Simulation summary

crystal	symmetry	system	method	total magnetic moment per atom [μ_B/atom]	lab value
MnZnO2	Pmc21	-2% biaxial strain in the (001) plane	GGA-PBE	1.25	-
hafnium vanadium nitride HfVN2	Imm2, orthorhombic	in the NbVN2 lattice	GGA-PBE	0.15	-
FeSi (iron monosilicide)	P63/mmc, hexagonal	NiAs-type before relaxation	LDA	0.44	FeSi (phase not stated): saturation moment per atom = 0.1 μB (5 K, disordered alloy, per Fe atom, magnetisation measurements)
α-manganous sulfate	-	FM ordering	GGA-PBE	0.83	-
silver manganese hafnium fluoride AgMnHf2F11	C2/m, monoclinic	-	r²SCAN	0.33	-
CoTa2O6	P42/mnm	spins alternating (001) planes	PBEsol0	0.00	-
MnGe3S2Se2	Imm2	-3% biaxial strain in the (001) plane	LDA	0.62	-
Ni (nickel)	-	uniaxially strained by -0.75% along [110]	GGA-PBE	0.67	unstrained Ni (Fm-3m): saturation moment per atom = 0.62 μB (experimental value quoted from the CRC Handbook)
chromium titanium nitride CrTiN2	P4/mmm, tetragonal	in the CrZrN2 lattice	GGA-PBE	0.69	-
γ′-Fe3PdN	-	under biaxial strain of +2.4% in the (001) plane	LAK	1.80	-
bismuth ruthenium iron oxide Bi2RuFeO6	R3, rhombohedral	under biaxial strain of -3.6% in the (0001) plane	GGA-PBEsol	0.40	-
KTiS2	R-3m	+3% biaxial strain in the (11-20) plane	GGA-PBEsol	0.23	-